PBEsol predicts that intermetallic Mg6Rh2Pt (P-3m1, no. 164) has a near-Fermi-level density of states (DOS, window half-width ≈ 0.2 eV) of 0.295 states/eV per atom.
r²SCAN predicts that ordered Ti0.5Zr0.5O2 (C2/m, no. 12) has an average nearest-neighbor distance at the 6-coordinate Zr site of 2.114 angstrom.
PBEsol predicts that Fe3Pt12Al (P4/mmm) (+2.25% biaxial strain in the (001) plane) has a volume of 15 Å3/atom.
HSE06 predicts that Rb2Cd2SbBi (P4mm, no. 99) has a theoretical band gap of 0.0 eV.
SCAN+rVV10 predicts that lithium tantalum bismuth oxide (Li6TaBiO8) (Fmm2, no. 42) (uniaxial strain ∥ [010]: -3%) has a theoretical direct gap E_g,dir of 2.750 eV.
MACE-MPA-0 (machine-learned potential) gives PdZn2 (C2/m) (remark: without LO-TO splitting) a highest phonon wavenumber at q = 0 (without LO–TO splitting) of 178 cm^-1.
PBEsol gives intermetallic NiZn7 (Fm-3m, no. 225) (-1.2% biaxial strain parallel to (111)) a theoretical band gap of 0.0 eV.
r²SCAN gives HfCSi2O8 (P3, no. 143) a conduction-band effective mass of 0.66 m_e.
HSE06 gives Ti4In2Sn5Ge (Cm) (remark: doubtful: it includes the strain energy of another functional's geometry) a formation energy per atom of -0.2 eV per atom.
HSE06 predicts that GaB2NP2 (P3m1, no. 156) (fixed GaB2NAs2 cell) has a theoretical band gap of 1.5 eV.
PBEsol predicts that ordered Sr2PCl0.5I0.5 (R-3m, no. 166) (fixed Ca4P2ClI cell) has a theoretical direct gap E_g,dir of 0.946 eV.
r²SCAN predicts that MgZrHg (P4/nmm) has a volume of 22 Å3/atom.
HSE06 gives ordered LaZn0.25Cd0.5Hg0.25Si (C2, no. 5) (at p = 6 GPa) a theoretical band gap of 0.0 eV.
DD-RSH-CAM gives LuOF (R-3m, no. 166) a theoretical band gap of 8.8 eV.
MACE-MPA-0 (machine-learned potential) gives La4GePTe2 (Cmmm) a volume of 32 Å3/atom.
rVV10 predicts that C6H22Br4N2Sn (P-1, no. 2) (at p = 4 GPa) has a conduction-band effective mass of 1.07 m_e.
LDA predicts that mercury zinc antimonide (Hg2ZnSb2) (P3m1, no. 156) has a near-Fermi-level density of states (DOS, window half-width ≈ 0.2 eV) of 0.390 states/eV per atom.
HSE06 gives intermetallic Zr3TaNb8 (R3m, no. 160) a near-Fermi-level density of states (DOS, window half-width ≈ 0.4 eV) of 1.293 states/eV per atom.
HSE06 gives alpha-CdP2 (at p = 4 GPa) a lattice parameter a of 9.804 angstrom, a lattice constant b of 5.329 angstrom, a lattice constant c of 5.084 angstrom, a crystal density of 4.360 g/cc, a mean nearest-neighbour (NN) spacing of 2.262 angstrom and a minimum distance from P to its nearest neighbors of 2.142 angstrom. When CdP2 (Pna21) is measured, a = 9.9, b = 5.408, c = 5.171 Å (diffraction, on the paper's own axes). When CdP2 (α, Pna21) at ambient pressure is measured, the density is 4.19 g/cm³ (single crystal, directly measured density).
SevenNet-l3i5 (machine-learned potential) predicts that copper cadmium aluminum selenide (CuCdAlSe3) (Cm, no. 8) has a volume of 25 Å3/atom.
PET-OMat-S (machine-learned potential) predicts that strontium copper selenide (SrCu2Se4) (I41/a, no. 88) (+3.6% biaxial strain parallel to (001)) has a volume of 27 Å3/atom.
evGW@r2SCAN gives RbBrCl2 (R-3m, no. 166) a theoretical band gap of 6.1 eV.
PBEsol predicts that barium manganese oxide (BaMn3O4) (Cmmm, no. 65) has a near-Fermi-level density of states (DOS, window half-width ≈ 0.2 eV) of 0.429 states/eV per atom, a spin polarisation in the vicinity of the Fermi level of -46.57 % and a largest single-site spin moment (m_max) of 3.496 μ_B.
LDA gives RbBrF (I4/mmm) a hole effective mass (harmonic mean over directions) of 2.170 m_e.
SCAN gives Zn3S2Se (P63mc, no. 186) (at p = 2 GPa) a median energy of optical excitations of 6.616 eV.
optB86b-vdW predicts that B20 CrGe (P213, no. 198) (FM configuration) has a net magnetization of 0.4 μB per atom.
PBEsol gives uranium iron silicide (UFe2Si2) (I4/mmm, no. 139) (biaxially strained by +2.25% in the (001) plane, cell otherwise fixed) a net magnetization of 0.1 μB per atom.
PBEsol gives intermetallic MgTiAg4 (Cmmm, no. 65) a formation energy per atom of -0.1 eV per atom.
r2SCAN+D3(BJ) predicts that CSe2 (Pnma, no. 62) has a hole effective mass (harmonic mean over directions) of 1.147 m_e.
HSE06 predicts that lead sulfide (PbS2) (P4/nmm, no. 129) (fixed NpS2 cell) has a near-Fermi-level density of states (DOS, window half-width ≈ 0.2 eV) of 0.551 states/eV per atom.
PBEsol gives uranium antimonide (U3Sb4) (I-43d, no. 220) (biaxially strained by +2.4% in the (111) plane, cell otherwise fixed) a largest single-site spin moment (m_max) of 1.905 μ_B, an E(ε) − E(0) of 17.55 meV atom⁻¹ and a ⟨σ_∥⟩ (tension positive) of 4.327 GPa. In the lab, unstrained U3Sb4 (Th3P4 type, I-43d) shows an ordered moment of 1.72 μB (for U, U1-4 sites, net moment along [001]).
PBEsol gives Cd5Zn2Se2Te5 (R3m, no. 160) (ε = +2.4% along [0001], all other strain components zero) an E(ε) − E(0) of 3.875 meV atom⁻¹ and a stress along the uniaxial loading direction (positive for tension) of 1.855 GPa.